{"compound": "BaCrO4", "space_group": "Cmcm", "system": "(001) face, 7.9-Å-thick slab", "method": "DFT-HSE06", "ionization potential (IP) [eV]": 7.94}
{"compound": "CaO2", "system": "(001) film, about 14 Å thick, with Ba for the outermost Ca", "method": "DFT-PBEsol", "remark": "doubtful", "ionization potential (IP) [eV]": 1.32}
{"compound": "NbRu5Si4", "space_group": "P4/mmm", "method": "TM", "remark": "doubtful: it includes the strain energy of another functional's geometry", "ΔH_f [eV/atom]": -0.71}
{"compound": "Ag2SiTe3", "space_group": "Cmc2_1", "method": "DFT-HSE06", "theoretical VBM–CBM gap [eV]": 1.32}
{"compound": "K2HOBr", "space_group": "P2_1/m", "system": "(010) face, 6.3-Å-thick slab", "method": "DFT-HSE06", "theoretical VBM–CBM gap [eV]": 4.29}
{"compound": "Ba2AlSiP", "space_group": "P2_1/m", "system": "(010) face, 13.0-Å-thick slab", "method": "DFT-r2SCAN", "ionization potential (IP) [eV]": 2.92}
{"compound": "Sr2MnTeO6", "space_group": "I4/m", "system": "(100) face, 5.6-Å-thick slab", "method": "HISS", "remark": "not the ground state", "theoretical VBM–CBM gap [eV]": 2.72}
{"compound": "MgBiO3", "space_group": "R3", "method": "DFT-HSE06", "theoretical largest energy gap near the Fermi level [eV]": 2.176, "theoretical HOMO-LUMO energy gap ΔE_HL [eV]": 2.176}
{"compound": "Ba4Ru3O10", "space_group": "Cmce", "method": "r2SCAN+rVV10", "D(E) averaged from about 0.4 eV below to about 0.4 eV above E_F [states/eV per atom]": 0.325, "spin polarisation near the Fermi level [%]": -54.35, "highest spin magnetic moment among all atomic sites [μB]": 1.070, "experiment": "ordered moment 1 μB (for Ru, roughly, the largest, on the Ru at the trimers' ends)"}
{"compound": "PdNi2Se2", "space_group": "C2/m", "system": "Al substituting for Ni, 1 in 16", "method": "DFT-HSE06", "D(E) averaged from about 0.4 eV below to about 0.4 eV above E_F [states/eV per atom]": 0.467}
{"compound": "SnPt3S4Se4", "space_group": "Cm", "system": "sheet, 1L nanosheet", "method": "TASK", "theoretical direct gap E_g,dir [eV]": 1.647}
{"compound": "BiSb5Se6Te3", "space_group": "Cm", "system": "sheet, 2 layers", "method": "rVV10", "theoretical VBM–CBM gap [eV]": 0.41}